Computed values

A sheet of SbInSeTe2 was studied in PBE (remark: doubtful), where its ionization potential equals 4.90 eV.

Within PET-MAD-S 1.6+D3(BJ) (machine-learned potential), HfSSe (P3m1) is found to have a shear modulus (Hill average) of 24.17 GPa, a Young's modulus (Hill average) of 59.71 GPa, an elastic constant C11 of 129.6 GPa, an elastic constant C12 of 26.53 GPa, an elastic constant C13 of 9.54 GPa and an elastic constant C33 of 41.93 GPa.

Within r2SCAN, BiInCu3Pd (P-6m2) (P = 4 GPa) is found to have a volume of 16.4 Å³ per atom.

Within PBEsol, SnPb2Se3 (I4/mmm) (P = 1 GPa) is found to have a calculated band gap of 0.00 eV. Experiment gives SnPb2Se3 (alloy, Fm-3m) a band gap of 0.1 eV (film, doped, 2 K, infrared Landau-level magneto-spectroscopy).